First-principles data

r²SCANh gives tetragonal Sr3Zr2O7 (No. 139) a clamped-ion dielectric permittivity ε(∞) of 3.81, a frequency of the lowest Γ-point optical mode of -24 cm^-1 and an ω_max(Γ) with LO–TO splitting of 755 cm^-1. r²SCAN+rVV10 gives the (001) monoclinic CaBi2O4 surface (No. 12) a surface formation energy of 0.39 J/m2. Boltzmann equation in r²SCAN predicts that NaAcS2 (I41/amd) has a mean fractional phonon linewidth at T = 300 K from r²SCAN Boltzmann transport calculations of 10.38 %. rev-vdW-DF2 gives orthorhombic ZrSb (No. 63) a mass per unit volume of 7.55 g/cc, a signed distance to the hull of all other phases (positive above) of 9 meV/atom and a density of states at the Fermi energy of 0.71 per eV per atom. PBEsol gives LuPdSn (P-62m) an enthalpy of formation of -0.93 eV/atom. an optimally tuned hybrid (PBE-based) predicts that CsH2PO3 (P21/c) has a SR exact-exchange weight from optimal tuning of 36.3 % and a Wannier spread Ω of the orbital used for tuning of 0.98 Å². r²SCAN, from the optical spectrum predicts that rhombohedral TmTa2Fe9 (No. 166) has a Drude plasma frequency of 2.87 eV. DD-RSH-CAM with spin-orbit coupling gives orthorhombic LaInS3 (No. 62) a theoretical energy by which the lowest direct gap exceeds the band gap with the DD-RSH-CAM functional of 0.23 eV. r²SCAN predicts that tetragonal BaLa2Sc2O7 (No. 136) has a net spin moment of 0.00 μ_B/atom. r²SCAN predicts that Ag2CdSiSe3S (Cm) has a modulus of rigidity of 15 GPa and a Young's modulus E of 42 GPa. phonons at Γ and the response to a field (r²SCAN+U) gives tetragonal TiSnO4 (No. 113) (temperature: 900, bands: hse06, carriers: holes, doping: 19) a low-frequency dielectric constant used as input to AMSET of 50.2 and an effective polar phonon energy of 80 meV. r²SCAN+rVV10 predicts that HgZnS2 (R3m) has a theoretical bandgap energy of 0.77 eV. r²SCAN+rVV10 gives orthorhombic YRh (No. 63) an atomic volume of 20.8 A^3/atom. When YRh (Pm-3m) is measured, the volume is 19.77 Å³/atom (diffraction). r²SCAN predicts that BaTi2O5 (Pnma) has a high-frequency dielectric constant ε_∞ (r2SCAN) of 4.37. Boltzmann equation in r²SCAN+D4 predicts that 1T-HfSe2 (P-3m1) has an off-diagonal fraction κ_OD/κ_L at 300 K (BTE, r2SCAN) of 0.84 %, a lattice thermal conductivity (κ_xx + κ_yy + κ_zz)/3 at 300 K (r2SCAN, BTE) of 8.16 W/mK, a mode-averaged phonon linewidth normalized by frequency at 300 K in r2SCAN with van der Waals corrections of 2.9 %, a 300 K lattice thermal conductivity (LTC) in the lowest-κ direction from r2SCAN Boltzmann transport calculations of 1.53 W/mK and a κ_L,max/κ_L,min (r2SCAN+vdW, 300 K) of 7.5. r²SCAN predicts that monoclinic Co2In3 (No. 12) has a net spin moment of 0.00 μ_B/atom. r²SCAN gives the (112) surface of MgSO4 (Cmcm) an ionization potential (IP) of 8.31 eV. derived from HSE06, and from the Bethe-Salpeter equation (on r²SCAN's bands, from G0W0's gap), with any spin-orbit correction predicts that monoclinic ZnMoO4 (No. 13) has a spin-orbit-corrected transition energy of the lowest dipole-allowed exciton of 3.20 eV. r²SCAN gives TmMgSn (I4/mmm) a mean interband contribution to Im ε between 800 and 2500 nm of 23.3, a spectrally averaged (700–1350 nm) volume-normalised absorption of a small nanosphere in water of 6.8 μm² per μm³ and a spectrally averaged (400–700 nm) volume-normalised absorption of a small nanosphere in water of 14.1 μm² per μm³. r²SCAN gives orthorhombic Ta3SiC (No. 63) an atomic volume of 14.2 A^3/atom. a fit to the RPA's screening (on r²SCAN's bands) gives BaZnPF (P4/nmm) a reciprocal screening length of 1.27 Å⁻¹. r²SCAN gives monoclinic NaNi3O6 (No. 12) (remark: the magnetic order is undecided) a maximum local magnetic moment of 0.81 μB, a magnetisation μ_0M of 0.00 T and an energy of the lowest non-ferromagnetic order relative to the ferromagnetic state of -1 meV per magnetic atom. r²SCAN gives Sc3SnB (Pm-3m) a v_F (rms) of 2.67 10⁵ m/s. r²SCAN+rVV10 predicts that CdGa2Se4 (I4/m) has an enthalpy of formation of -0.65 eV/atom. r²SCAN predicts that the (310) cubic Ca3MgO surface (No. 221) has a surface formation energy of 0.72 J/m2. r²SCAN predicts that the (010) orthorhombic Ca2NiRh4B4 surface (No. 69) (spin polarization neglected) has a work function Φ of 2.64 eV. r²SCAN gives tetragonal CuGaSiSe4 (No. 82) a κ_L along the highest-κ direction at 300 K (r2SCAN, BTE) of 8.93 W/mK. HSE06 predicts that orthorhombic LaGaTe2 (No. 26) has a net spin moment of 0.00 μ_B/atom. r²SCAN+rVV10 predicts that chalcopyrite MgSnAs2 (temperature: 300, grain: 2) has a c-axis lattice thermal conductivity at 300 K from the Boltzmann transport equation with r2SCAN of 13.39 W/mK. r²SCAN predicts that LaZnGa (P63/mmc) has an atomic volume of 23.5 A^3/atom. r²SCAN predicts that the (11-23) surface of Al3O3(PO4) (R3m) has a surface formation energy of 1.77 J/m2. r²SCAN+rVV10 gives orthorhombic perovskite ZnGeO3 a theoretical bandgap energy of 2.82 eV.